Simulation summary

Formula	Space group	Case	Theory	Remark	Result	expt.
AlGaAs2	P3m1	-	GGA-PBE	doubtful	ε(0) 14	-
SiSn	R-3m	-	PBE+D3	-	frequency of the lowest Γ-point optical mode (negative values denote imaginary frequencies) 54.34 cm⁻¹	-
ScSnSe2I	I-4m2	-	r²SCAN	-	effective mass of electrons 0.22 m0	-
AgGeAs	P42/mmc	-	GGA-PBEsol	-	cell volume per atom 22 Å³ per atom	-
cubic cadmium sulfide	F-43m	-	PET-OMAD-S (machine-learned potential)	-	VRH shear modulus G 16.51 GPa; Young's modulus E in the Hill approximation 45.37 GPa; c11 72.12 GPa; c12 53.98 GPa; c44 24.63 GPa; Voigt-Reuss-Hill Poisson ratio ν_VRH 0.374	CdS (P63mc): Young's modulus = 45 GPa, Poisson's ratio = 0.364 (isotropic average of measured elastic constants); CdS (hexagonal, P63mc): shear modulus = 15 GPa (293 K, polycrystal average from single-crystal data)
InAl5N6	P3m1	-1.6% biaxial strain in the (0001) plane	DFT-LDA	-	a-axis lattice constant 3.101 Å; unit-cell parameter c 15.49 Å; density ρ 4.296 g/cm³; average nearest-neighbor distance ⟨d_NN⟩ 1.889 Å; minimum first-shell coordination distance d_min of Al 1.858 Å; distance from aluminum to the furthest atom in its first coordination sphere 1.890 Å	-
NaSn2	I4/mmm	-	GGA-PBEsol	-	cell volume per atom 27 Å³ per atom	NaSn2 (C2/m): volume = 28.91 Å³/atom (150 K, diffraction)
ZrSi3C2Ge2	P3m1	-	PET-OMAD-S (machine-learned potential)	-	cell volume per atom 15 Å³ per atom	-
BaPI	Cc	-	GGA-PBE	-	bulk modulus B_0 26 GPa	-
thortveitite-type scandium disilicate	-	(001) biaxial strain, ε = +2%	GGA-PBEsol	-	distance from silicon to the furthest atom in its first coordination sphere 1.645 Å; strain component in the direction normal to (001) -2.036 %	-
YNi4Al	P-6m2	(10-10) biaxial strain, ε = -1%	SevenNet-0 (machine-learned potential)	-	cell volume per atom 14 Å³ per atom	-
PtNi3Si4	Pm	-	AM05	-	cell volume per atom 13 Å³ per atom	-
In5P4As	R3m	-3% biaxial strain in the (0001) plane	MACE-MPA-0 (machine-learned potential)	-	cell volume per atom 26 Å³ per atom	-
NbWS3Se	P3m1	+1.2% biaxial strain in the (0001) plane	PBE+D3(BJ)	-	cell volume per atom 19 Å³ per atom	-
Sr2HfSnO6	C2/m	-	LAK	-	effective mass of electrons 0.40 m0	-
CoCuAl2	P4/mmm	-	WC	-	cell volume per atom 12 Å³ per atom	-